Computed values

Task: estimate the DFT (r2SCAN) result for MgNiIn4Al4F30 (P-1).
Answer: r2SCAN high-frequency relative permittivity 2.28

Task: estimate the DFT (r2SCAN) result for LiAlSiO₄ (#82).
Answer: r2SCAN high-frequency relative permittivity 2.47

Task: estimate the DFT (r2SCAN) result for Sr₂Cu₂ThS₅ (#12).
Answer: r2SCAN high-frequency relative permittivity 6.25

Task: estimate the DFT (r2SCAN) result for SrLaAlTiO6 (F-43m).
Answer: r2SCAN high-frequency relative permittivity 4.78

Task: estimate the DFT (r2SCAN) result for Sc₂SiO₅ (#14).
Answer: r2SCAN high-frequency relative permittivity 3.79

Measurements on MgSiO3 (Pbca) find an electronic permittivity of 2.76 (along a, 60 K, polarised infrared reflectance).
Q: What does DFT (r2SCAN) give for akimotoite (MgSiO₃)?
A: The r2SCAN high-frequency relative permittivity is 3.00.

Task: estimate the DFT (r2SCAN) result for CuScS₂ (#12).
Answer: r2SCAN high-frequency relative permittivity 9.06

Task: estimate the DFT (r2SCAN) result for SrO₃ (#41).
Answer: r2SCAN high-frequency relative permittivity 2.86

Task: estimate the DFT (r2SCAN) result for HgBeS₂ (#122).
Answer: r2SCAN high-frequency relative permittivity 6.67

Task: estimate the DFT (r2SCAN) result for Cd₂AlPaO₆ (#14).
Answer: r2SCAN high-frequency relative permittivity 4.52

Q: What does DFT (r2SCAN) give for RaAgAuGeS₄ (#5)?
A: The r2SCAN high-frequency relative permittivity is 5.71.

Q: What does DFT (r2SCAN) give for Zn₃Te₂Se (#9)?
A: The r2SCAN high-frequency relative permittivity is 7.43.

As measured, Ga2O3 (β, C2/m) has an electronic permittivity of 3.57.
Q: What does DFT (r2SCAN) give for Ga2O3 (R-3m)?
A: The r2SCAN high-frequency relative permittivity is 3.73.

Task: estimate the DFT (r2SCAN) result for Mg₃Nb₄O₁₂F₂ (#15).
Answer: r2SCAN high-frequency relative permittivity 4.06

Q: What does DFT (r2SCAN) give for Li₂CaMgAl₂N₄ (#14)?
A: The r2SCAN high-frequency relative permittivity is 4.58.

Task: estimate the DFT (r2SCAN) result for PbSc2O4 (Pnma).
Answer: r2SCAN high-frequency relative permittivity 5.62

Q: What does DFT (r2SCAN) give for Lu7GeNb7WO32 (P1)?
A: The r2SCAN high-frequency relative permittivity is 4.82.

Q: What does DFT (r2SCAN) give for PrRhS₃ (#62)?
A: The r2SCAN high-frequency relative permittivity is 13.02.

Q: What does DFT (r2SCAN) give for OsZnSi (#43)?
A: The r2SCAN high-frequency relative permittivity is 21.64.

Q: What does DFT (r2SCAN) give for BaCuMgInSe₄ (#82)?
A: The r2SCAN high-frequency relative permittivity is 6.64.

Task: estimate the DFT (r2SCAN) result for HfZrO₄ (#19).
Answer: r2SCAN high-frequency relative permittivity 4.72

Q: What does DFT (r2SCAN) give for AgAuInGaO₄ (#11)?
A: The r2SCAN high-frequency relative permittivity is 5.84.

Task: estimate the DFT (r2SCAN) result for LiZnSnSbO₆ (#146).
Answer: r2SCAN high-frequency relative permittivity 4.07

Task: estimate the DFT (r2SCAN) result for Rb₂Ti₆O₁₃ (#12).
Answer: r2SCAN high-frequency relative permittivity 4.83

In experiments on CuAlO2 (R-3m), the electronic permittivity is 5.1 (single crystal, in the basal plane, fit to refractive-index dispersion from interference fringes).
Q: What does DFT (r2SCAN) give for delafossite CuAlO₂ (#166)?
A: The r2SCAN high-frequency relative permittivity is 5.26.

Q: What does DFT (r2SCAN) give for HgZn₅O₆ (#157)?
A: The r2SCAN high-frequency relative permittivity is 6.30.

Task: estimate the DFT (r2SCAN) result for SrGa₂O₄ (#4).
Answer: r2SCAN high-frequency relative permittivity 3.14

Q: What does DFT (r2SCAN) give for Cs₂NiTe₂ (#65)?
A: The r2SCAN high-frequency relative permittivity is 6.69.

Task: estimate the DFT (r2SCAN) result for La₂O₂Te (#139).
Answer: r2SCAN high-frequency relative permittivity 6.21

Task: estimate the DFT (r2SCAN) result for PF₅ (#194).
Answer: r2SCAN high-frequency relative permittivity 1.81

Task: estimate the DFT (r2SCAN) result for Cu₂Ta₄O₁₁ (#15).
Answer: r2SCAN high-frequency relative permittivity 5.86

Task: estimate the DFT (r2SCAN) result for Mg₂ZnTe₃ (#9).
Answer: r2SCAN high-frequency relative permittivity 5.76